Calculated properties

compound & symmetry & case & theory & remark & result & experimental value \\
\hline
CsHBr2 & I4/mcm, #140 & - & WC & - & lowest optical phonon frequency at Γ (imaginary shown as negative) 24.72 cm^-1 & - \\
CoInSn & F-43m, #216 & - & HSE06 & - & volume per atom 19 Å³ per atom & - \\
Cd2Ge2Sb3P & C2, #5 & - & MACE-MPA-0 (machine-learned potential) & - & incompressibility 40 GPa & - \\
Cu3VO4 & P-3m1, #164 & - & r2SCAN+D3(BJ) & - & computed E_gap 1.2 eV & Cu3VO4 (I-42m): optical gap = 1.17 eV (roughly, at an unstated temperature, by diffuse reflectance, on a powder) \\
WRu8 & I4/mmm & - & PBEsol & - & D(E) averaged from about 0.2 eV below to about 0.2 eV above E_F 1.062 states/eV per atom; VRH shear modulus G 182.1 GPa; E_VRH 463.4 GPa; elastic stiffness c11 622.4 GPa; elastic stiffness c12 134.6 GPa; elastic stiffness c13 259.9 GPa & - \\
Al2SSe2 & Cc, #9 & uniaxial strain ∥ [001]: +1%, transverse dimensions constant & LDA & - & computed minimum direct band gap 2.529 eV & - \\
ordered TiSe2.5S0.5 & Pm, #6 & - & PET-OMAD-S (machine-learned potential) & doubtful: it includes the strain energy of another functional's geometry & E_form -0.9 eV atom⁻¹ & - \\
Ti5WV4 & P4/mmm, #123 & under 4 GPa & r2SCAN+SOC & - & D(E) averaged from about 0.2 eV below to about 0.2 eV above E_F 1.915 states/eV per atom & - \\
ZrTi3N4 & Cmmm & - & PBEsol & - & volume per atom 10 Å³ per atom & - \\
Mn2AlB2 MAB phase & Cmmm & -2.4% biaxial strain in the (100) plane & optB88-vdW & - & magnetic moment 0.1 μB/atom & - \\
W3TaSi8 & Cmmm, #65 & - & LDA & - & D(E) averaged from about 0.4 eV below to about 0.4 eV above E_F 0.208 states/eV per atom & - \\
WCr2PtN & P4/mmm, #123 & - & r²SCAN & - & E_form -0.3 eV atom⁻¹ & - \\
NiTaNb2W4 & C2/m, #12 & -1% equibiaxial strain in (001) & r²SCAN & - & lattice parameter a 5.457 angstrom; b 8.932 angstrom; c-axis lattice parameter 5.538 angstrom; theoretical density 15.15 g/cm^3; average distance from each atom to its closest neighbor 2.729 angstrom; shortest Ta–neighbor distance in the first coordination shell 2.729 angstrom & - \\
Hg2InBi5 & Cm & - & PET-OMat-S (machine-learned potential) & doubtful: it relaxed to a cell whose proportions differ from the given one's by over 8% & volume per atom 32 Å³ per atom & - \\
K3Ag2AuAs2 & C2/m, #12 & +2.4% equibiaxial strain in (001) & GLLB-SC & - & computed minimum direct band gap 2.564 eV & - \\
Mn2CrB6 & P6/mmm & - & PBEsol+DMFT & - & maximum dynamically screened moment of a d shell in the paramagnetic state 1.621 Bohr magnetons; largest instantaneous d-shell magnetic moment 2.358 Bohr magnetons & - \\
C6H3Cl3 & C2/c, #15 & -0.8% equibiaxial strain in (001) & HSE06+D3 & - & computed E_gap 4.8 eV & - \\
Ga4NPAs2 & P-4m2, #115 & - & HSE06 & - & volume per atom 19 Å³ per atom & - \\
ZrPt8 & I4/mmm, #139 & - & OFR2 & doubtful: it includes the strain energy of another functional's geometry & E_form -0.5 eV atom⁻¹ & - \\
Pd7Hg & Fm-3m & - & r²SCAN & - & incompressibility 171 GPa & - \\
CrNi2Sn & Pm-3m, #221 & - & PBEsol & not the ground state & volume per atom 13 Å³ per atom & - \\
Na2BeGeSb2 & P3m1, #156 & - & PET-OMAD-S (machine-learned potential) & - & elastic stiffness c44 8.76 GPa; Poisson's ratio (Hill) 0.267; polycrystalline P-wave velocity 3.676 km/s; speed of sound (shear waves, polycrystal) 2.074 km/s; Θ_D (elastic) 234.3 K & - \\
Pb3Cd3S2Te4 & P4mm & - & PBEsol & - & volume per atom 28 Å³ per atom & - \\
Sc3TlC & Pm-3m & - & PBEsol & - & polycrystalline P-wave velocity 5.921 km/s; speed of sound (shear waves, polycrystal) 3.721 km/s; Θ_D (elastic) 463.9 K & - \\